DFT results

At the r2SCAN level, PNO (space group I2₁2₁2₁) ((010) in-plane biaxial strain of +1%) shows a volume of 12.6 Å³/atom.
Measurements on unstrained S (Fddd) find a volume of 25.78 Å³/atom (diffraction). According to PET-OMAD-S+D3(BJ) (machine-learned potential), S (space group C222₁) ((001) in-plane biaxial strain of +1.5%) has a volume of 21.8 Å³/atom.
At the PBEsol level, ThNBr (space group P4/nmm) shows a volume of 20.6 Å³/atom.
At the PBEsol level, Sn3GeSi10 (space group R3m) shows a volume of 23.0 Å³/atom.